DFT results

DFT (LDA) gives Cr4PdAlS8 (F-43m) (spins parallel) a magnetization M of 0.78 Bohr magnetons per atom.

hybrid DFT (HSE06) gives KErS$_2$ (P6$_3$/mmc) a calculated bandgap of 3.26 eV.

WC predicts that PuIn (P4/mmm) has a N(E) within ~0.4 eV of E$_F$ of 2.328 states/eV per atom, a spin polarization around the Fermi energy of 78.07 % and a max. atomic spin moment m$_s$ of 5.119 μ_B.

DFT (PBEsol) predicts that SrCaY4O8 (F-43m) ((001) in-plane biaxial strain of -2.4%, no out-of-plane cell relaxation) has a strain-induced change in total energy of 15.75 meV atom⁻¹ and an average in-plane stress (tensile positive) of -6.708 GPa.

DFT (r2SCAN) gives Zr$_2$FeN (P6$_3$/mmc) (remark: doubtful) an elastic stiffness coefficient c$_{44}$ of 75.06 GPa, a M$_{orb}$ for the most magnetic atomic species of 0.048 μ_B, a Hill-averaged Poisson ratio of 0.259, a speed of sound (longitudinal, polycrystalline) of 5.923 km s⁻¹, a transverse elastic wave velocity in the polycrystal of 3.376 km s⁻¹ and a Θ$_D$ (elastic) of 451.2 K.

DFT (r2SCAN) gives YbPt (Pm$\bar{3}$m) (remark: doubtful) an atomic volume of 20.3 A^3/atom. As measured, YbPt (Pnma) has a volume of 20.63 Å³/atom (diffraction).

rev-vdW-DF2 gives HfV$_2$SnS$_8$ (P2/m) (spin polarisation off) (remark: doubtful: it includes the strain energy of another functional's geometry) a relative energy vs. FM start of 49.48 meV per V atom.

DFT (r2SCAN) gives InNi$_8$CuSn$_2$ (P3m1) a N(E) within ~0.4 eV of E$_F$ of 0.806 states/eV per atom.

PET-OMAD-S (machine-learned potential) predicts that InAg2Sb (P4/mmm) (remark: doubtful: the cell is unstable against strain in DFT) has an elastic stiffness coefficient c$_{11}$ of 70.17 GPa, an elastic stiffness coefficient c$_{12}$ of 94.64 GPa, an elastic stiffness coefficient c$_{13}$ of 32.91 GPa, an elastic stiffness coefficient c$_{33}$ of 139.0 GPa and an elastic stiffness coefficient c$_{44}$ of -7.59 GPa.

WC predicts that Ca$_2$Ni$_2$O$_5$ (P4/mmm) (biaxially strained by +3.6% in the (110) plane) has a N(E) within ~0.2 eV of E$_F$ of 0.643 states/eV per atom.

SevenNet-l3i5 (machine-learned potential) predicts that TiCo$_3$Ni$_5$ (Imm2) has a heat of formation of -0.16 eV per atom.

DFT (LDA) gives ZnN$_2$ (C2/m) a calculated bandgap of 0.00 eV.

PET-MAD-S 1.6+D3(BJ) (machine-learned potential) predicts that In$_7$P$_2$As$_3$Sb$_2$ (R3m) has an atomic volume of 28.9 A^3/atom.

TASK predicts that CoZnCsH6 (P312) has a calculated smallest direct gap of 2.527 eV.

MACE-MPA-0 (machine-learned potential) gives W$_2$Nb$_2$CN (P3m1) a bulk modulus K of 283 GPa.

WC predicts that Ba$_2$PtNiO$_6$ (Fm$\bar{3}$m) has a N(E) within ~0.2 eV of E$_F$ of 0.715 states/eV per atom, a spin polarization around the Fermi energy of -76.13 % and a max. atomic spin moment m$_s$ of 1.658 μ_B.

DFT (PBEsol) predicts that AgTlO2 (R-3m) (+3.6% biaxial strain in the (11-20) plane) has a N(E) within ~0.2 eV of E$_F$ of 0.225 states/eV per atom, a mean magnitude of the group velocity on the Fermi surface of 2.494 10⁵ m/s, a strain-induced change in total energy of 22.30 meV atom⁻¹ and an average in-plane stress (tensile positive) of 6.261 GPa.

r2SCAN-L predicts that Li$_2$NbVS$_4$ (P$\bar{6}$m2) has a CBM effective mass of 1.00 m0.

DFT (PBEsol) gives L12 Fe$_3$Ga (-0.75% [111] uniaxial strain) an atomic volume of 11.6 A^3/atom. As measured, unstrained Fe3Ga (Pm-3m) has a volume of 12.67 Å³/atom (diffraction).

DFT (r2SCAN) predicts that LaSeBr (Pnma) has an atomic volume of 27.9 A^3/atom.

hybrid DFT (HSE06) gives ordered Nb$_{2.5}$Ta$_{0.5}$W$_2$ (P4/mmm) a calculated bandgap of 0.00 eV.

DFT (r2SCAN) gives ordered PbSi$_{0.25}$Ge$_{0.75}$ (Pmm2) an atomic volume of 30.2 A^3/atom.

DFT (LDA) predicts that Pb$_2$HgO$_2$Cl$_2$ (C2/m) (biaxially strained by +2.4% in the (010) plane) has a calculated smallest direct gap of 2.527 eV.

TPSSh gives Fr$_2$KScCl$_6$ (Fm$\bar{3}$m) a calculated smallest direct gap of 5.225 eV and a median photon energy of the optical transitions of 11.39 eV.